First-principles data

crystal	space group	case	theory	result	experimental value
Y3Ni2CuAl3	P-62m, no. 189	-	r2SCAN	ρ 5.33 g/cc; signed distance to the hull of all other phases (positive above) 18 meV per atom; cohesive energy E_c 4.58 eV/atom; DOS(E_F) 0.61 per eV per atom	-
ZnCoSe2	P-4m2, no. 115	-	r2SCAN	maximum on-site magnetic moment 2.29 μ_B; saturation magnetic polarisation J_s 0.00 T; energy gain of the FM state over the most stable alternative spin configuration -177 meV per magnetic atom	-
BaMgH2Te	Pnma, no. 62	-	a learned potential, on a structure that the potential relaxed and DFT didn't	MLIP-relaxed volume (no DFT relaxation) 22.34 Å³ per atom; formation energy from a machine-learning potential on its own relaxed structure without DFT relaxation -0.857 eV/atom; MLIP energy above competing phases (MLIP-relaxed structure, no DFT relaxation) 137 meV per atom	-
MnCrO4	Cmcm, no. 63	-	PBE+U	average volume per atom 13.6 Å³ per atom	volume 12.84 Å³/atom (298 K, diffraction)
K2NiF4-type Ca2GeO4	I4/mmm	-	HSE06	calculated bandgap 5.18 eV	-
FeTaV2O8	Cmmm	-	r²SCAN+U	average volume per atom 10.5 Å³ per atom	-
U2MoOsC4	Pmn21, no. 31	-	r2SCAN	maximum on-site magnetic moment 0.98 μ_B; saturation magnetic polarisation J_s 0.26 T; magnitude of the spin polarization at the Fermi level 51 %; energy gain of the FM state over the most stable alternative spin configuration 6 meV per magnetic atom	-
Li3Fe5S8	P-4, no. 81	-	r2SCAN	ρ 2.97 g/cc; cohesive energy E_c 4.07 eV/atom	-
RbLi6OsO6	R-3m, no. 166	-	r2SCAN	calculated direct band gap 1.91 eV	-
La2Ni8P	Amm2, no. 38	-	r2SCAN	ΔH_f -0.45 eV/atom	-
Na3Mn2SbO6	C2/m, no. 12	-	PBE	ρ 4.54 g/cc; signed distance to the hull of all other phases (positive above) 114 meV per atom; cohesive energy E_c 4.23 eV/atom	-
Cs3Pd6Se8	Amm2, no. 38	-	PBEsol	average volume per atom 29.6 Å³ per atom	-
CuInP2Se6	P31c	-	PBE	calculated bandgap 0.78 eV	-
NiTaS2	Pnma, no. 62	treated as non-magnetic	r2SCAN	bulk modulus B 116 GPa	-
CoFeCl6	P2/m, no. 10	-	r²SCAN+rVV10	ρ 3.15 g/cc; signed distance to the hull of all other phases (positive above) 4 meV per atom; cohesive energy E_c 3.27 eV/atom	-
tetragonal BiOCl	P4/nmm, no. 129	-	optB86b-vdW	ρ 7.68 g/cc; signed distance to the hull of all other phases (positive above) -123 meV per atom	density 7.72 g/cm³ (tetragonal, 298 K)
NaBeBP2	I-4m2	-	DD-r²SCANH	calculated bandgap 1.06 eV	-
Ti2CoB2	Cmmm, no. 65	-	r2SCAN	average volume per atom 10.5 Å³ per atom	-
Fe3Rh3Si2	P-4m2, no. 115	-	r2SCAN	average volume per atom 12.6 Å³ per atom	-
LiAgGa2S4	I-4, no. 82	-	HSE06	calculated direct band gap 3.21 eV	-
Lu2Ge2O7	C2/m	-	HSE06	average volume per atom 13.7 Å³ per atom	Lu2Ge2O7 (P41212): volume 12.43 Å³/atom (diffraction)
KVBr3	R-3c, no. 167	-	r²SCAN+U+rVV10	average volume per atom 28.1 Å³ per atom	-
SrLa3Co3C3	Pmmm, no. 47	-	r2SCAN	maximum on-site magnetic moment 1.24 μ_B; saturation magnetic polarisation J_s 0.00 T; magnitude of the spin polarization at the Fermi level 0.0 %; energy gain of the FM state over the most stable alternative spin configuration -95 meV per magnetic atom	-
Zn2(PO4)(OH)	P-1, no. 2	-	r²SCAN+rVV10	magnetic moment per atom 0.00 μ_B/atom	-
CrTi2O5	C2/m, no. 12	-	r²SCAN+U	ρ 4.14 g/cc; signed distance to the hull of all other phases (positive above) 44 meV per atom; DOS(E_F) 0.16 per eV per atom	-
Re3Os4Pd	P-6m2, no. 187	treated as non-magnetic	r2SCAN	calculated bandgap 0.00 eV	-
CrC2O4·2H2O	I222, no. 23	-	r²SCAN+U+rVV10	ΔH_f -1.21 eV/atom	-
TaNi2	I4/mmm	-	r2SCAN	shear modulus 86 GPa; tensile modulus 231 GPa	-
BaB2O4	Pnnm, no. 58	-	r2SCAN	average volume per atom 11.9 Å³ per atom	BaB2O4 (R3c): volume 13.72 Å³/atom (298 K, diffraction)
FeGe3O8	Cmmm, no. 65	-	r²SCAN+U	ΔH_f -1.73 eV/atom	-
Heusler Pd2HfGa	-	-	PBE	average volume per atom 16.6 Å³ per atom	-
Li2TlFeO4	I-42m	-	r2SCAN	bulk modulus B 75 GPa	-